How well do first-principles methods describe LuRu2Si2 (I4/mmm)?

Lattice constant a
- calculated, PBEsol: 4.114 Å
- calculated, PBE: 4.157 Å
- expt.: 4.131 Å (diffraction)
- expt.: 4.136 Å (diffraction)

Lattice constant c
- calculated, PBE: 9.479 Å
- calculated, PBEsol: 9.398 Å
- expt.: 9.417 Å (diffraction)

Volume
- calculated, r²SCAN+rVV10: 15.99 Å³/atom
- calculated, PBEsol: 15.91 Å³/atom
- calculated, PBE: 16.38 Å³/atom
- calculated, optB88-vdW: 16.36 Å³/atom
- calculated, r2SCAN: 16.12 Å³/atom
- calculated, PET-OMAD-S (machine-learned potential): 15.85 Å³/atom
- calculated, LDA: 15.56 Å³/atom
- calculated, LAK: 16.42 Å³/atom
- calculated, SevenNet-0 (machine-learned potential): 16.42 Å³/atom
- expt.: 16.11 Å³/atom (diffraction)
- expt.: 16.06 Å³/atom (diffraction)